Calculated properties

Tc2NbTa, (110)-oriented slab, about 9 Å thick, with Zr for the outermost Ta
functional: DFT (PBE)
electron work function: 4.35 eV

1T-NiTe2 in P-3m1, (10-10) surface, 13.3 Å film
functional: DFT (PBE)
electron work function: 4.71 eV
lab value: NiTe2 (P-3m1): work function = 4.5 eV (single crystal, (0001) face, 300 K, low-energy cutoff in two-photon photoemission)

W2V, (001)-oriented slab, about 13 Å thick ({110} on the underlying cubic axes), with Mo for the outermost W
functional: DFT (PBEsol)
electron work function: 4.63 eV

β-SbO2(001) slab, 3.9 Å film
functional: DFT (PBEsol)
electron work function: 6.12 eV

LiZrSiAs(100) slab in P4/nmm, 7.3 Å film
functional: DFT (PBEsol)
electron work function: 3.98 eV

LaMnSi2 in Cmcm, (001) surface, 10.0 Å film
functional: r2SCAN+rVV10
remark: doubtful
electron work function: 3.71 eV

TiVGe2Si2 in C2, (100) surface, 6.3 Å film
functional: revPBE
electron work function: 4.00 eV

CuCoSi2(010) slab in Pmc2_1, 17.3 Å film
functional: DFT (LDA)
electron work function: 4.10 eV

beta-AlLi(110) slab, 8.9 Å film
functional: DFT (PBEsol)
electron work function: 4.12 eV

bct Sn(110) slab in I4/mmm, 5.0 Å film
functional: DFT (PBE)
electron work function: 4.18 eV
lab value: Sn (I41/amd): work function = 4.39 eV (approximate, photoelectric threshold)

Zn2AgAu(110) slab in Fm-3m, 4.4 Å film
functional: WC
electron work function: 4.53 eV

L12 Zn3Ti(111) slab, 8.9 Å film
functional: optB86b-vdW
electron work function: 4.23 eV

RuCu2Al6 in P-3m1, (10-10) surface, 14.1 Å film
functional: DFT (PBE)
electron work function: 4.44 eV

W3Mo2 in C2/m, (001) surface, 10.0 Å film
functional: DFT (PBEsol)
electron work function: 3.94 eV

rock-salt TiN in Fm-3m, (001) surface, 12.7 Å film
functional: SCAN
electron work function: 2.85 eV
lab value: TiN (Fm-3m): work function = 4.5 eV

tetragonal YC2(100) slab, 9.1 Å film
functional: DFT (PBEsol)
electron work function: 3.29 eV